Calculated properties

formula; symmetry; case; method; result; experiment
half-Heusler TaFeSb; -; -; DFT-PBE; magnetization M 0.00 μ_B/atom; -
Rb2AuInI6; C2/m; -; an optimally tuned hybrid (PBE-based, with a spin-orbit correction); calculated E_g,dir − E_g,fund (OT hybrid functional) 0.48 eV; -
W3AsTe5; R-3m; -; r2SCAN+rVV10; magnetization M 0.00 μ_B/atom; -
Cr2(BO3)F3; P2/c; -; r2SCAN+U; magnetization M 0.33 μ_B/atom; -
MnCoP; F-43m; -; DFT-PBE; magnetization M 1.00 μ_B/atom; MnCoP (Pnma): saturation moment per atom = 1.01 μB (powder, magnetization)
CsSrBr3; Imma; -; HSEsol; magnetization M 0.00 μ_B/atom; -
CrO3; Ama2; -; DFT-HSE06; magnetization M 0.00 μ_B/atom; -
HfNbSCl7; C2; -; r2SCAN+rVV10; magnetization M 0.00 μ_B/atom; -
LuMg; Fd-3m; -; DFT-r2SCAN; ΔE_f 0.09 eV/atom; -
RbMg8Se8Br; Imm2; -; r2SCANh; mean atomic volume 28.3 Å3/atom; -
BaCo4SnO7; I-4; pH: 7; a Pourbaix diagram (r2SCAN+U, with tabulated energies of ions and oxides); "ΔG_pbx (pH 7, 0.4 V) 0.21 eV/atom; proportion of atoms other than O and H forming aqueous or gaseous species at 0.4 V and pH 7 83 %; V(O-containing solid products)/V(parent) at pH 7, E = 0.4 V 0.2"; -
AgCN; R3m; -; r2SCAN+rVV10; magnetization M 0.00 μ_B/atom; -
GdNi3IrB; Cmm2; -; DFT-r2SCAN; mean atomic volume 13.2 Å3/atom; -
Pb2MgWO6; Fm-3m; -; DD-r2SCANH with spin-orbit coupling; offset of the lowest direct gap above the band gap computed with DD-r²SCANH 0.07 eV; -
LaPdAl; Pnma; -; DFT-r2SCAN; magnetization M 0.00 μ_B/atom; -
CeAu2Si2; I4/mmm; -; DFT-PBE; mean atomic volume 19.3 Å3/atom; volume = 18.89 Å³/atom (diffraction)